Task: estimate the PBE result for AlVO4 (space group I-4m2) ((100) plane strained biaxially by +1%) (remark: doubtful).
Answer: m_h* (harmonic average over directions) 1.996 m_e

Q: What does PW91 give for ordered Ba0.5Sr0.5Hf0.5Ti0.5O3 (space group Pmm2) (remark: doubtful)?
A: The m_h* (harmonic average over directions) is 1.205 m_e.

Q: What does PBEsol give for a two-dimensional structure of PtZrS4?
A: The m_h* (harmonic average over directions) is 1.130 m_e.

Q: What does RPBE give for Y2GeSiO7 (space group Cm) (remark: doubtful)?
A: The m_h* (harmonic average over directions) is 3.211 m_e.

Q: What does vdW-DF-cx give for Sn5O6 (space group P21/c) (+2.4% strain applied along the [001] axis)?
A: The m_h* (harmonic average over directions) is 0.773 m_e.

Task: estimate the PBE+D3(BJ) result for AuAlF4 (space group Cmmm) (remark: doubtful).
Answer: m_h* (harmonic average over directions) 1.831 m_e

Task: estimate the PBEsol result for TiGeO4 (space group P21/c).
Answer: m_h* (harmonic average over directions) 1.768 m_e

Experiment gives WSe2 (1H monolayer, P63/mmc) a hole mass of 0.4 m_e (monolayer, doped, scanning SET compressibility).
Task: estimate the GFN1-xTB (tight binding) result for 2H-WSe2 (space group P63/mmc) (+1% uniaxial strain along [1-100]).
Answer: m_h* (harmonic average over directions) 0.742 m_e, E_strain 1.028 meV per atom and uniaxial normal stress (compression negative) 1.725 GPa

Task: estimate the LDA result for Nb2O5 (space group Pbam) (remark: doubtful).
Answer: m_h* (harmonic average over directions) 4.961 m_e

Q: What does PBEsol give for ordered In0.125Al0.875P0.625As0.375 (space group Cm) (constrained to the InGa7P5As3 lattice)?
A: The m_h* (harmonic average over directions) is 0.288 m_e.

Task: estimate the PBE result for ordered GeS0.25Se0.25Te0.5 (space group Pm) ([100], [010] shear strain component = +2.25%) (remark: doubtful: the gap is so narrow that the bands may be inverted).
Answer: m_h* (harmonic average over directions) 0.193 m_e

Q: What does PBEsol give for ordered Sr0.5Ca0.5HfO3 (space group I-42m)?
A: The m_h* (harmonic average over directions) is 0.934 m_e.

Task: estimate the PBE result for cubic perovskite BaTiO3 ((111) biaxial strain, ε_∥ = +2%, ε_⊥ = 0).
Answer: m_h* (harmonic average over directions) 1.214 m_e, E_strain 11.84 meV per atom and average of the two in-plane principal stresses (tension taken as positive) 7.348 GPa

Task: estimate the rSCAN result for a two-dimensional structure of CdSeMoO6 (in-plane ε_xx = ε_yy = +1.5%).
Answer: m_h* (harmonic average over directions) 2.333 m_e

Q: What does mBJ give for AgNO3 (space group R-3c)?
A: The m_h* (harmonic average over directions) is 3.148 m_e.

Task: estimate the r²SCAN result for cubic CaTiO3 (space group Pm-3m).
Answer: m_h* (harmonic average over directions) 1.152 m_e